{"compound": "PbFe₃Si₂", "space_group": "P-6m2", "method": "AM05", "density of states within about 0.2 eV of the Fermi level [states/eV per atom]": 0.972, "spin polarisation near the Fermi level [%]": -25.79, "largest spin moment on one atom [μB]": 1.668}
{"compound": "L21 Ag₂LaIn", "method": "DFT (PBEsol)", "density of states within about 0.2 eV of the Fermi level [states/eV per atom]": 0.401, "mean Fermi velocity [10⁵ m/s]": 6.168}
{"compound": "Ir₂Sc₃Mg", "space_group": "P4/mmm", "method": "vdW-DF-cx", "density of states within about 0.2 eV of the Fermi level [states/eV per atom]": 0.475}
{"compound": "Co₂YGe₂", "space_group": "I4/mmm", "system": "(001)-plane biaxial strain: -3%", "method": "hybrid DFT (HSE06)", "density of states within about 0.2 eV of the Fermi level [states/eV per atom]": 0.245, "energy relative to the unstrained cell [meV/atom]": 24.50, "mean in-plane stress, positive in tension [GPa]": -8.823}
{"compound": "LaScPS", "space_group": "R3m", "system": "on the lattice of LaYPS", "method": "SCAN", "density of states within about 0.2 eV of the Fermi level [states/eV per atom]": 0.407, "mean Fermi velocity [10⁵ m/s]": 5.590}
{"compound": "TiHf₂Te₆", "space_group": "P-3m1", "system": "(0001)-plane biaxial strain: -2%", "method": "r2SCAN+D3(BJ)-ATM", "density of states within about 0.2 eV of the Fermi level [states/eV per atom]": 0.310, "energy relative to the unstrained cell [meV/atom]": 7.754, "mean in-plane stress, positive in tension [GPa]": -1.984}
{"compound": "Sn2Se3", "space_group": "P-3m1", "method": "hybrid DFT (HSE06)", "density of states within about 0.2 eV of the Fermi level [states/eV per atom]": 0.352}
{"compound": "iron tetranitride", "space_group": "P-1", "system": "(001)-plane biaxial strain: -2%", "method": "DFT (PBEsol)", "density of states within about 0.2 eV of the Fermi level [states/eV per atom]": 0.326, "spin polarisation near the Fermi level [%]": -45.28, "largest spin moment on one atom [μB]": 0.135, "energy relative to the unstrained cell [meV/atom]": 12.33, "mean in-plane stress, positive in tension [GPa]": -14.02}
{"compound": "WAlO4", "space_group": "Cmmm", "system": "+2% biaxial strain in the (001) plane", "method": "r2SCAN+SOC", "density of states within about 0.2 eV of the Fermi level [states/eV per atom]": 0.178}
{"compound": "Mg₅Ti₃", "space_group": "Pmmm", "system": "with the lattice vectors of Ti₃In₅", "method": "AM05", "density of states within about 0.2 eV of the Fermi level [states/eV per atom]": 1.095, "spin polarisation near the Fermi level [%]": -8.48, "largest spin moment on one atom [μB]": 0.429}
{"compound": "Ga₂Se₂Te", "space_group": "R-3m", "method": "MGGAC", "density of states within about 0.2 eV of the Fermi level [states/eV per atom]": 0.223}
{"compound": "TiRu4Al3", "space_group": "I4/mmm", "method": "HSEsol", "density of states within about 0.2 eV of the Fermi level [states/eV per atom]": 0.564, "shear modulus (Hill average) [GPa]": 123.8, "Young's modulus (Hill average) [GPa]": 317.2, "elastic constant C11 [GPa]": 422.8, "elastic constant C12 [GPa]": 146.0, "elastic constant C13 [GPa]": 151.8}
{"compound": "TlTa₂", "space_group": "I4/mmm", "method": "DFT (r2SCAN)", "density of states within about 0.2 eV of the Fermi level [states/eV per atom]": 0.643, "mean Fermi velocity [10⁵ m/s]": 4.361}
{"compound": "ZnSbAs₂", "space_group": "Cm", "system": "with the lattice vectors of SnSbAs₂", "method": "PBEsol+SOC", "remark": "doubtful: a control may not isolate what it is meant to, or may not be quite as described", "density of states within about 0.2 eV of the Fermi level [states/eV per atom]": 0.439, "mean Fermi velocity [10⁵ m/s]": 5.652}
{"compound": "Zr₂CN", "space_group": "Pnnm", "method": "WC", "density of states within about 0.2 eV of the Fermi level [states/eV per atom]": 0.377}
{"compound": "LiNaNb2Se6", "space_group": "Pmm2", "method": "DFT (PBEsol)", "density of states within about 0.2 eV of the Fermi level [states/eV per atom]": 0.168}
{"compound": "InAu₂", "space_group": "I4/mmm", "method": "mBEEF", "density of states within about 0.2 eV of the Fermi level [states/eV per atom]": 0.308, "mean Fermi velocity [10⁵ m/s]": 11.66}
{"compound": "Zn₂LaSrSi₂", "space_group": "P-3m1", "method": "DFT (r2SCAN)", "remark": "doubtful: the average over energy may be far from the value at the Fermi level itself, and can even change the other way", "density of states within about 0.2 eV of the Fermi level [states/eV per atom]": 0.368}
{"compound": "Ti2Ir", "space_group": "I4/mmm", "method": "HISS+SOC", "density of states within about 0.2 eV of the Fermi level [states/eV per atom]": 0.303, "mean Fermi velocity [10⁵ m/s]": 5.532}
{"compound": "In₂AuAg", "space_group": "P-3m1", "method": "rSCAN", "density of states within about 0.2 eV of the Fermi level [states/eV per atom]": 0.403, "mean Fermi velocity [10⁵ m/s]": 10.60}
{"compound": "AgAu₂SrGe", "space_group": "Imm2", "method": "hybrid DFT (HSE06)", "density of states within about 0.2 eV of the Fermi level [states/eV per atom]": 0.348}
{"compound": "fcc Ir", "space_group": "Fm-3m", "system": "+1.6% biaxial strain in the (111) plane", "method": "optB86b-vdW", "density of states within about 0.2 eV of the Fermi level [states/eV per atom]": 1.011, "mean Fermi velocity [10⁵ m/s]": 7.275, "Drude plasma energy (mean over directions) [eV]": 10.24, "Drude plasma energy (in the basal plane) [eV]": 10.26, "Drude plasma energy (along c) [eV]": 10.21, "resistivity times mean free path, ρλ (mean over directions) [10⁻¹⁶ Ω m²]": 3.781, "expt.": "Ir (Fm-3m): product of resistivity and mean free path = 3.8 10⁻¹⁶ Ω m² (film, 295 K, by Fuchs' model, Fuchs-Sondheimer fit of resistivity against thickness)"}
{"compound": "GaAl₂EuSi", "space_group": "I4mm", "method": "LDA+U", "density of states within about 0.2 eV of the Fermi level [states/eV per atom]": 0.462, "spin polarisation near the Fermi level [%]": 0.00, "largest spin moment on one atom [μB]": 6.734}
{"compound": "MoV₄", "space_group": "R-3m", "system": "at p = 12 GPa", "method": "BEEF-vdW", "density of states within about 0.2 eV of the Fermi level [states/eV per atom]": 1.359}
{"compound": "Pt₂Hf", "space_group": "I4/mmm", "method": "DFT (r2SCAN)", "density of states within about 0.2 eV of the Fermi level [states/eV per atom]": 0.500, "mean Fermi velocity [10⁵ m/s]": 4.587, "Drude plasma energy (mean over directions) [eV]": 4.853, "Drude plasma energy (in the basal plane) [eV]": 5.008, "Drude plasma energy (along c) [eV]": 4.526, "resistivity times mean free path, ρλ (mean over directions) [10⁻¹⁶ Ω m²]": 12.76}
{"compound": "RhTi₂", "space_group": "I4/mmm", "system": "(001)-plane biaxial strain: -2.4%", "method": "hybrid DFT (HSE06)", "remark": "doubtful: the average over energy may be far from the value at the Fermi level itself, and can even change the other way", "density of states within about 0.2 eV of the Fermi level [states/eV per atom]": 0.337}
{"compound": "Ga₄PSb₃", "space_group": "Cm", "system": "(001)-plane biaxial strain: -0.8%", "method": "optB88-vdW", "density of states within about 0.2 eV of the Fermi level [states/eV per atom]": 0.037}
{"compound": "Hf4InPtN2", "space_group": "P-6m2", "method": "HSEsol", "density of states within about 0.2 eV of the Fermi level [states/eV per atom]": 0.354}
{"compound": "Ag2GaAl2", "space_group": "P2/m", "method": "hybrid DFT (HSE06)", "density of states within about 0.2 eV of the Fermi level [states/eV per atom]": 0.310}
{"compound": "TaTiP", "space_group": "Pmmn", "method": "HSE03", "density of states within about 0.2 eV of the Fermi level [states/eV per atom]": 0.407}
{"compound": "CaPdAlSi2", "space_group": "I-4m2", "method": "DFT (r2SCAN)", "density of states within about 0.2 eV of the Fermi level [states/eV per atom]": 0.207, "Drude plasma energy (mean over directions) [eV]": 4.561, "Drude plasma energy (in the basal plane) [eV]": 4.813, "Drude plasma energy (along c) [eV]": 4.009, "resistivity times mean free path, ρλ (mean over directions) [10⁻¹⁶ Ω m²]": 19.93, "resistivity times mean free path, ρλ (in the basal plane) [10⁻¹⁶ Ω m²]": 18.54}
{"compound": "BaGa3In", "space_group": "I4mm", "system": "on the lattice of BaGa3Al", "method": "hybrid DFT (HSE06)", "density of states within about 0.2 eV of the Fermi level [states/eV per atom]": 0.239}